Compound & Space group & Functional & Remark & Result & expt. \\
\hline
ordered K₀.₅Li₁.₅CoIn₃ & P6/mmm & a learned potential, which relaxed it where DFT didn't & - & equilibrium volume predicted by a machine-learned interatomic potential 19.42 Å^3/atom; formation energy after relaxation with a machine-learned potential only -0.129 eV/atom; energy above hull (E_hull) from relaxation with only a machine learning interatomic potential 92 meV/atom & - \\
TlYS2 & R-3m & hybrid DFT (HSE06) & - & mean atomic volume 26.3 Å^3/atom & - \\
Cu₃UO₆ & R3̄ & r2SCAN+U & - & formation enthalpy -1.55 eV/atom & - \\
KUOsO₆ & P4/nmm & DFT (r2SCAN) & - & magnetic moment 0.00 μB per atom & - \\
Cs2Re2Se5 & R-3c & r2SCAN+rVV10 & the crystal is unstable & reaction energy for release of solid selenium 0.50 eV per Se atom & - \\
Gd3Cu3Sb4 & I-43d & DFT (r2SCAN) & - & mass density 8.59 g/cc; formation energy with respect to competing phases -2 meV/atom; cohesion energy 4.22 eV/atom & - \\
magnesium antimonate & P3̄1m & DFT (r2SCAN) & - & formation enthalpy -1.88 eV/atom & MgSb2O6 (bystromite (tetragonal), P42/mnm): formation enthalpy -1743 kJ/mol (powder, 298.15 K, high-temperature oxide melt solution calorimetry) \\
Li3Rh3Bi4 & Fm-3m & DFT (r2SCAN) & - & mean atomic volume 31.8 Å^3/atom & - \\
cubic perovskite CsHgF3 & Pm-3m & DFT (r2SCAN) & - & mass density 6.72 g/cc; formation energy with respect to competing phases -15 meV/atom; cohesion energy 2.96 eV/atom & - \\
Ag2BeF4 & P-42m & DFT (r2SCAN) & - & mean atomic volume 16.8 Å^3/atom & - \\
RbTiBr₃ & P6₃/mmc & r2SCAN+rVV10 & - & magnetic moment 0.00 μB per atom & - \\
Na₂Li₂SrP₂ & R3̄m & DFT (r2SCAN) & - & magnetic moment 0.00 μB per atom & - \\
CuRhTe & P4/nmm & r2SCAN+rVV10 & - & mass density 9.89 g/cc; cohesion energy 4.18 eV/atom; density of states at the Fermi energy 0.549 per eV per atom & - \\
LuNi₄B & P6/mmm & DFT (r2SCAN) & - & magnitude of the volume change per added H atom 2.1 Å^3 & - \\
Cs₂LuCl₅ & Cmcm & DFT (PBE) & - & formation enthalpy -2.22 eV/atom & - \\
BaCuGe & P6₃/mmc & DFT (PBE) & - & formation enthalpy -0.37 eV/atom & - \\
Cs₂PtTe₂ & Immm & DFT (PBE) & - & mean atomic volume 39.7 Å^3/atom & - \\
CsTl₂BrF₂ & P6₃/mmc & hybrid DFT (HSE06) & - & computed E_gap 3.65 eV & - \\
KNiMnOF₅ & Imm2 & r2SCAN+U & - & mean atomic volume 12.8 Å^3/atom & - \\
ThOsSe & F4̄3m & DFT (r2SCAN) & - & mean atomic volume 23.4 Å^3/atom & - \\
ordered MgTe₀.₅S₀.₅ & I4̄2d & hybrid DFT (HSE06) & - & computed E_gap 3.40 eV & - \\
TiTaO4 & C2/m & r2SCANh & - & mean atomic volume 11.1 Å^3/atom & - \\
Ti₂BS & P6₃/mmc & DFT (PBE) & - & compression modulus 154 GPa & - \\
cubic double perovskite barium zinc tungstate & - & hybrid DFT (HSE06) & - & magnetic moment 0.00 μB per atom & - \\